{"compound": "rhombohedral Sb2Se3", "space_group": "R-3m, rhombohedral", "system": "freestanding sheet, 1-layer", "method": "PBE+D3(BJ)", "cleaving energy [J/m^2]": 0.4}
{"compound": "BP", "space_group": "P63/mmc, hexagonal", "method": "rVV10", "volume per atom [Å³/atom]": 17, "experimental value": "BP (F-43m): volume 11.68 Å³/atom (diffraction)"}
{"compound": "alpha-cristobalite GaPO4", "system": "(110)-oriented surface, 9.9 Å thin film", "method": "HSE06@PBE", "IP [eV]": 9.5}
{"compound": "In2Ga2AlP5", "space_group": "R3m, rhombohedral", "method": "MACE-MPA-0 (machine-learned potential)", "bulk modulus [GPa]": 77}
{"compound": "WReSe4", "space_group": "Cm, monoclinic", "method": "PBE+D3(BJ)", "lattice parameter along the a axis [Å]": 13.01, "unit-cell edge length b [Å]": 3.234, "length of lattice vector c [Å]": 5.687, "theoretical density [g/cm3]": 9.637, "mean NN distance [Å]": 2.514, "lattice parameter β (conventional cell) [deg]": 98.87}
{"compound": "Al2TeSe", "space_group": "R3m", "system": "sheet, 1 layer", "method": "r2SCAN+D3(BJ)", "remark": "doubtful: it includes the strain energy of another functional's geometry", "formation energy [eV/atom]": -0.5}
{"compound": "In2GaB3Al2P8", "space_group": "Pm, monoclinic", "method": "DFT-r2SCAN", "volume per atom [Å³/atom]": 18}
{"compound": "LiTaO3", "space_group": "Cmcm, orthorhombic", "method": "DFT-PBEsol", "lattice parameter along the a axis [Å]": 6.589, "unit-cell edge length b [Å]": 7.527, "length of lattice vector c [Å]": 5.635, "theoretical density [g/cm3]": 5.606, "mean NN distance [Å]": 1.903, "shortest interatomic distance [Å]": 1.795, "experimental value": "LiTaO3 (3m, R3c): density 7.45 g/cm³ (single crystal)"}
{"compound": "Ga3P2Sb", "space_group": "P3m1", "system": "Ge substituting for P (site 4 of 4), 1 in 12", "method": "DFT-PBE", "ΔE_sub [eV]": 1.0}
{"compound": "1T-PtSe2", "space_group": "P-3m1", "system": "sheet, 2 layers", "method": "DFT (LDA)", "IP [eV]": 5.0}
{"compound": "KH", "space_group": "Fm-3m", "method": "DFT-PBEsol", "volume per atom [Å³/atom]": 22, "experimental value": "volume 23.15 Å³/atom (diffraction)"}
{"compound": "Li4Ti2SiGeO10", "space_group": "P-4m2, tetragonal", "method": "LDA+U", "calculated bandgap [eV]": 3.8}
{"compound": "Li4Mg4As3P", "space_group": "P-43m, cubic", "method": "DFT-PBEsol", "electron band mass [mₑ]": 0.29}
{"compound": "IrO2", "space_group": "P42/mnm, tetragonal", "system": "neutral vacant oxygen site, oxygen-rich, 24 atoms/cell", "method": "DFT-PBE", "energy of formation [eV]": 3.3}
{"compound": "ZnHfO3", "space_group": "R3c", "method": "DFT-PBE", "calculated bandgap [eV]": 3.5}
{"compound": "Be2MnCo", "space_group": "Fm-3m, cubic", "method": "DFT-PBEsol", "average DOS within approximately ±0.4 eV of the Fermi level [states/eV per atom]": 0.440, "spin polarization near the Fermi level [%]": -32.15, "maximum site-projected spin moment [μ_B]": 2.451}
{"compound": "In2AlAs2Sb", "space_group": "P3m1", "system": "Cd substituting for In (next to 3 As and 1 Sb), 12.5% Cd", "method": "DFT-r2SCAN", "lattice parameter along the a axis [Å]": 4.286, "length of lattice vector c [Å]": 10.73, "doped-site bond distance d_avg, averaged over the 4 nearest neighbours [Å]": 2.660, "ΔV_atom/V_atom [%]": -0.744}
{"compound": "YCuAsP", "space_group": "P4/nmm, tetragonal", "system": "(100)-oriented surface, 7.6 Å thin film", "method": "DFT-PBEsol", "average DOS within approximately ±0.2 eV of the Fermi level [states/eV per atom]": 0.389}
{"compound": "CdI2", "space_group": "R3m, rhombohedral", "system": "freestanding sheet, 2-layer slab", "method": "PBE+D3(BJ)", "electron band mass [mₑ]": 0.46}
{"compound": "Al8As3PSb4", "space_group": "R3m, rhombohedral", "method": "MACE-MPA-0 (machine-learned potential)", "volume per atom [Å³/atom]": 26}
{"compound": "Ca3GeO", "space_group": "Imma, orthorhombic", "system": "neutral hydrogen interstitial, 30-atom supercell, referenced to the pure elements", "method": "r2SCAN+D3(BJ)-ATM", "remark": "doubtful: it includes the strain energy of another functional's geometry", "energy of formation [eV]": 0.6}
{"compound": "Si", "method": "WC", "polycrystalline longitudinal elastic wave velocity v_l [km/s]": 8.630, "S-wave velocity of the polycrystalline material [km/s]": 5.110, "θ_D from elastic constants [K]": 616.8, "experimental value": "longitudinal speed of sound 8.47 km/s, transverse speed of sound 5.32 km/s (298 K, quasi-isotropic), Debye temperature 640 K (diamond, 300 K)"}
{"compound": "Fe2O3", "space_group": "R-3c, rhombohedral", "system": "(0001)-oriented surface, 8.9 Å thin film", "method": "DFT-PBE", "surface formation energy [J/m^2]": 1.1, "experimental value": "Fe2O3 (R-3c): mean surface energy 1.357 J/m²"}
{"compound": "Ni4SiGeO8", "space_group": "F-43m, cubic", "method": "DFT-PBEsol", "Voigt–Reuss–Hill shear modulus [GPa]": 79.60, "aggregate Young's modulus Y (VRH) [GPa]": 212.4, "highest Gamma-point phonon wavenumber of the calculated cell [cm^-1]": 765.8, "polycrystalline Poisson's ratio ν (Hill average)": 0.334, "polycrystalline longitudinal elastic wave velocity v_l [km/s]": 7.451, "S-wave velocity of the polycrystalline material [km/s]": 3.716}